CaLaPt2As2 [P-3m1] was studied in r2SCAN, where its ΔE$_f$ equals -1.32 eV per atom. Within HSE06, YGaN$_2$ [R3m] is found to have a V/N of 14.6 Å³/atom. Within BEEF-vdW, LaPd$_5$P [P4/mmm] is found to have a V/N of 17.9 Å³/atom. Within HISS, InAl$_2$N$_3$ [P3m1] (+2.25% biaxial strain in the (10-10) plane) is found to have a theoretical lowest direct band-gap energy E$_{dir}$ of 2.584 eV. Within r2SCAN, Hf3Pd2 [I4/mmm] is found to have a V/N of 19.1 Å³/atom. Pd2RhAl [P4/mmm] was studied in optB86b-vdW (remark: without LO-TO splitting), where its ω$_{max}$(Γ) equals 251 1/cm. Within HSE06, ordered Mg$_{0.6}$Cd$_{0.4}$Se [I-4m2] (remark: without LO-TO splitting) is found to have an ω$_{max}$(Γ) of 321 1/cm. Ti4Pt4PbSi3 [I-42m] was studied in PBEsol, where its ΔE$_f$ equals -0.85 eV per atom. Within RS-DDH, YGaF$_6$ [Fm-3m] is found to have a theoretical E$_g$ of 12.08 eV. BP [P-6m2] (-3% uniaxial strain along [1-100], other dimensions held) was studied in LDA, where its lowest zone-center optical phonon frequency (negative if imaginary) equals 39.97 1/cm. GaAl$_2$As$_3$ [Imm2] (at 3 GPa) was studied in PET-OMat-S (machine-learned potential), where its average κ$_L$ at 300 K equals 42.32 W/m-K and its average lattice thermal conductivity of the isotopically pure crystal at 300 K equals 42.76 W/m-K. ordered Mg$_{0.5}$Zn$_{0.5}$Y [Fm-3m] was studied in optB86b-vdW, where its density of states within about 0.2 eV of the Fermi energy equals 1.127 states/eV per atom and its average electron speed at the Fermi level equals 2.537 10⁵ m/s. Within r2SCAN, CdHg$_6$S$_7$ [R3m] is found to have a lowest zone-center optical phonon frequency (negative if imaginary) of 15.14 1/cm. Sr$_3$PBr$_3$ [Pm-3m] was studied in HSE06, where its effective mass of electrons equals 0.41 m₀. Within LDA, CaCdAl$_8$O$_{14}$ [C2] is found to have a theoretical lowest direct band-gap energy E$_{dir}$ of 3.333 eV. AgC2N3 [Pnma] (-3% uniaxial strain along [001], other dimensions held) was studied in PBEsol (remark: without LO-TO splitting), where its ω$_{max}$(Γ) equals 2334 1/cm. LaBr$_3$ [Cmcm] was studied in vdW-DF3-opt2, where its ω$_{max}$(Γ) of the simulation cell equals 161.7 1/cm. Within r2SCAN, Cd$_3$Zn$_2$Se$_4$Te [Cm] is found to have a ΔE$_f$ of -0.73 eV per atom. Bi$_2$Se$_2$Te [Immm] was studied in HSE06, where its theoretical lowest direct band-gap energy E$_{dir}$ equals 0.893 eV. In experiments on Bi2Se2Te (alloy, R-3m), the band gap is 0.25 eV (ARPES at 10-80 K). SrAl$_2$P$_2$ [P6$_3$/mmc] was studied in GW (G₀W₀@r2SCAN), where its theoretical E$_g$ equals 0.92 eV. Within PBEsol, Al3As2Sb [Imm2] is found to have a S-wave velocity of the polycrystalline material of 2.999 km s⁻¹ and a θ$_D$ from elastic constants of 340.7 K. Within GW (G₀W₀@HSE06), Ga5Al2SbAs6 [R3m] is found to have a theoretical lowest direct band-gap energy E$_{dir}$ of 0.987 eV. Cu$_3$CdZn$_2$Te$_6$ [P3m1] was studied in r2SCAN+D4, where its V/N equals 27.3 Å³/atom. NaAsSe$_2$ [R-3m] was studied in vdW-DF-cx, where its ΔE$_f$ equals -0.58 eV per atom.